Calculated properties

Q: What does r2SCAN+D3(BJ) give for a neutral missing iodine atom (next to 1 K, 3 Rb and 2 Tl) in TlKRb<sub>2</sub>I<sub>4</sub> [No. 10] (32-atom cell)?
A: The total spin magnetic moment of the cell is 1 Bohr magnetons and the maximum spin magnetic moment on a single atom is 0.163 Bohr magnetons.

Task: estimate the vdW-DF3-opt1 result for the (1 1 0) facet of cadmium telluride (CdTe) [No. 61] (9.0 Å film).
Answer: CBM depth below vacuum 4.50 eV
Experiment gives CdTe (zinc blende, F-43m) an electron affinity of 4.3 eV.

Task: estimate the r2SCAN+rVV10 result for MoTi<sub>4</sub>HfN<sub>6</sub> [No. 12].
Answer: heat of formation -1.74 eV atom⁻¹

Q: What does PBEsol+SOC give for a manganese-for-copper substitution in Al<sub>3</sub>CuNi<sub>2</sub> [No. 123] (1 in 4) (remark: doubtful)?
A: The total spin magnetic moment of the cell is 2.057 Bohr magnetons.

Q: What does DFT-HSE06 give for a sodium-for-zirconium substitution in ordered Zr<sub>0.5</sub>Ti<sub>0.5</sub>Au<sub>3</sub> [No. 12] (1 in 4)?
A: The density of states within about 0.4 eV of the Fermi energy is 0.447 states/eV per atom.

Task: estimate the DFT-r2SCAN result for a neutral oxygen interstitial in AlAg [No. 12] (24-atom cell, Ag-rich).
Answer: formation enthalpy -3.71 eV

Q: What does DFT-r2SCAN give for Zn<sub>4</sub>RhZr<sub>5</sub> [No. 123]?
A: The atomic volume is 18.2 Å^3/atom.

Q: What does DFT-HSE06 give for a chlorine-for-oxygen substitution (1-fold site) in YBaP<sub>2</sub>O<sub>8</sub> [No. 164] (1 in 24)?
A: The density of states within about 0.4 eV of the Fermi energy is 0.501 states/eV per atom.

Q: What does DFT-HSE06 give for a bromine-for-sulfur substitution in Hg<sub>2</sub>Cd<sub>2</sub>SSe<sub>3</sub> [No. 6] (1 in 4)?
A: The calculated largest gap near E<sub>F</sub> is 0.474 eV and the calculated energy gap between occupied and unoccupied states is 0.000 eV.

Task: estimate the DFT-HSE06 result for an aluminum-for-indium substitution in In<sub>3</sub>Se<sub>4</sub> [No. 215] (16.7% Al).
Answer: density of states within about 0.4 eV of the Fermi energy 0.269 states/eV per atom

Q: What does LDA+U give for a fluorine-for-oxygen substitution (site 3 of 3) in FeNaSe<sub>2</sub>O<sub>8</sub> [No. 12] (1 in 24)?
A: The calculated largest gap near E<sub>F</sub> is 1.156 eV and the calculated energy gap between occupied and unoccupied states is 0.036 eV.

Task: estimate the HLE17 result for the (100) surface of RbNaO [P4/nmm] (6.1 Å film).
Answer: valence band maximum below the vacuum level 2.91 eV

Task: estimate the GW (G0W0 from r2SCAN) result for a gallium-for-niobium substitution in m-lanthanum niobate (1 in 4).
Answer: calculated largest gap near E<sub>F</sub> 3.871 eV and calculated energy gap between occupied and unoccupied states 1.372 eV
In experiments on LaNbO4 (C2/c), the optical gap is 4.35 eV (from a fit that allows for excitons, at an unstated temperature, by diffuse reflectance, on a powder).

Task: estimate the DFT-r2SCAN result for Sn<sub>4</sub>PbSTe<sub>4</sub> [No. 139].
Answer: cell length a 4.443 Å, lattice parameter c 31.75 Å, mass density 6.489 g/cm³, average nearest-neighbor distance 3.088 Å and average distance d<sub>avg</sub> from S to the 6 nearest atoms 3.079 Å

Q: What does HISS give for the (100) surface of B2NP [P-4m2] (4.3 Å film) (remark: doubtful)?
A: The electron work function is 5.70 eV.

Q: What does BEEF-vdW give for a niobium-for-hafnium substitution in Al<sub>3</sub>Pd<sub>4</sub>Hf [No. 166] (1 in 4)?
A: The density of states within about 0.4 eV of the Fermi energy is 0.512 states/eV per atom.

Task: estimate the r2SCAN+D3(BJ) result for a neutral Te interstitial in Mo4SSe6Te [P3m1] (48-atom cell, from the pure elements) (remark: doubtful: the cells may differ in a second way, such as a distortion that only some of them made, so their differences needn't come from the stated change).
Answer: formation enthalpy 2.96 eV

Task: estimate the DFT-r2SCAN result for AgMn<sub>2</sub>Hf<sub>3</sub> [No. 123].
Answer: cell length a 3.154 Å and lattice parameter c 10.20 Å

Q: What does DFT-HSE06 give for a mercury-for-silver substitution (site 2 of 2) in SnAg<sub>2</sub>BaS<sub>3</sub>Se [No. 1] (1 in 8)?
A: The substitution energy E<sub>sub</sub> is 1.17 eV.

Task: estimate the DFT-HSE06 result for Sn substituting for Ge in A15 V3Ge [Pm-3n] (1 in 8).
Answer: substitution energy E<sub>sub</sub> 1.23 eV

Q: What does PET-OMat-S (machine-learned potential) give for ZnCoRhTa [No. 119]?
A: The heat of formation is -0.37 eV atom⁻¹.

Q: What does DFT-r2SCAN give for a hafnium-for-titanium substitution (6-fold site) in NiTi<sub>2</sub> [No. 227] (1 in 16)?
A: The cell length a is 11.31 Å, the mean distance between the dopant and its 6 nearest neighbours is 2.596 Å and the ΔV/V (per-atom volumes) is 1.751 %.

Q: What does HSEsol give for Ti<sub>2</sub>Ba<sub>3</sub>O<sub>6</sub> (1 0 1) [No. 139] (11.7 Å film)?
A: The density of states within about 0.2 eV of the Fermi energy is 0.275 states/eV per atom.

Q: What does PET-MAD-S 1.6 (machine-learned potential) give for Sn<sub>2</sub>Ca<sub>2</sub>SrBa [No. 31]?
A: The aggregate shear-wave velocity V<sub>S</sub> is 2.090 km s⁻¹ and the elastic-constant Debye temperature T<sub>D</sub> is 208.3 K.